Computed values

compound  symmetry  case  measured  functional  remark  result
silver tantalate (AgTaO3)  R-3c, #167  neutral vacancy on the Ag sublattice (VAg), Ag-rich regime  -  r2SCAN  -  formation enthalpy 0.9 eV
In2MgSiP4  Pc, #7  -  -  r2SCAN+rVV10  -  cell volume per atom 23 A^3/atom
MoWO6  P21, #4  -  -  r2SCAN  -  crystallographic density D_x 5.84 g/cc; energy relative to the most stable decomposition products 1 meV atom⁻¹; energy of cohesion 6.02 eV atom⁻¹
Zn5MgO6  C2/m, #12  -  -  HSE06  -  calculated VBM–CBM gap 3.1 eV
Al7Ir4Ru8Cs2Ge3Si2  P4mm, #99  -  -  r2SCAN+rVV10  -  G 55 GPa; Young modulus 133 GPa
Nb2YO6  Pmc21, #26  -  -  r2SCAN  -  crystallographic density D_x 5.26 g/cc; energy relative to the most stable decomposition products 69 meV atom⁻¹; energy of cohesion 6.95 eV atom⁻¹; DOS at E_F 0.20 per eV per atom
ScPd7  Cmmm  -  -  r2SCAN  -  cell volume per atom 15 A^3/atom
Ga2SbSe2(0001) slab  R-3m, #166  -  -  r2SCAN+D4  -  γ_surf 0.1 J/m²
ThCo2PrLaSrO8  P4bm, #100  -  -  HSE06  4f moments left out  net magnetization 0.0 μ_B/atom
lanthanum oxytelluride (La2O2Te)  I4/mmm, #139  -  -  r2SCAN+rVV10  -  net magnetization 0.0 μ_B/atom
Pb2Ho2O7  Fd-3m  -  -  r2SCAN  -  E_b (hydrogenic donor) 12.2 meV; donor Bohr radius 28.2 Å; static permittivity ε_s in the screened Coulomb potential of a point charge 20.9
Ca20Si8O42C3  P1, #1  -  -  r2SCAN  -  ΔH_f -3.1 eV atom⁻¹
Zr3AlSi2S3  Pmmn, #59  -  -  r2SCAN  -  G 89 GPa; Young modulus 218 GPa
WC-type ZrSe  -  -  -  r2SCAN  -  crystal elongation from the Wulff construction 1; Wulff shape flatness 1; largest {hkl} Wulff area fraction 49 %; mean surface energy of the equilibrium morphology 1.46 J/m²; ΔE_f (5 nm particle) -1.324 eV atom⁻¹; ECS sphericity 0.96
SnGe6Si  R3m, #160  -  -  HSE06  -  calculated VBM–CBM gap 0.4 eV
Bi30Sn2In32O  Pm, #6  -  -  r2SCAN+rVV10  -  cell volume per atom 30 A^3/atom
SrBeBiH  P63mc  -  -  r2SCAN  -  cell volume per atom 21 A^3/atom
Hf3Sr4O10(100) slab  I4/mmm, #139  -  -  r2SCAN  -  γ_surf 1.2 J/m²
Ti20Li9N30  C2, #5  -  -  r2SCAN  -  ΔH_f -1.5 eV atom⁻¹
Cr2NaTe4  R-3m, #166  -  -  r2SCAN+rVV10  -  crystallographic density D_x 5.84 g/cc; energy relative to the most stable decomposition products 22 meV atom⁻¹; energy of cohesion 3.24 eV atom⁻¹; DOS at E_F 0.29 per eV per atom
Pt14Te13  R3  -  -  r2SCAN+rVV10  -  cell volume per atom 23 A^3/atom
Ag2Ba3O5  Cmcm, #63  -  -  r2SCAN  -  cell volume per atom 18 A^3/atom
InPd2Y  I4/mmm, #139  -  -  r2SCAN  -  cell volume per atom 19 A^3/atom
CaBiZnO2(PO4)  Pnma  -  -  r2SCAN  -  net magnetization 0.0 μ_B/atom
Si39C41(001) slab  P-42m, #111  -  -  r2SCAN  -  γ_surf 3.7 J/m²
Zr3EuC2N2(01-15) slab  R-3m, #166  -  -  r2SCAN  -  γ_surf 1.8 J/m²
Al2Ni13Te5  I4/m, #87  -  -  r2SCAN  the magnetic order is undecided  largest atomic magnetic moment 1.12 Bohr magnetons; μ_0M_s 0.00 T; magnitude of the spin polarisation of the Fermi-level density of states 0.00 %; energy gain of the FM state over the most stable alternative spin configuration -3 meV per magnetic atom
VTaO5  Pnma, #62  -  volume = 16.19 Å³/atom (diffraction)  r2SCAN+U  -  cell volume per atom 16 A^3/atom
LiLa7Ta7IO32  P1  -  -  r2SCANh  -  calculated VBM–CBM gap 4.5 eV
stannite-type copper zinc silicon selenide  -  -  Cu2ZnSiSe4 (orthorhombic, wurtzite-derived, Pmn21): band gap = 2.2 eV  HSE06  -  calculated VBM–CBM gap 1.6 eV
Ni8La12O27(001) slab  Cm, #8  on: anion  -  r2SCAN+U  -  E_ads(H) on an anion -1.19 eV
CoSiO3  R-3  -  CoSiO3 (Pbca): volume = 10.62 Å³/atom (diffraction)  r2SCAN+U  -  cell volume per atom 9 A^3/atom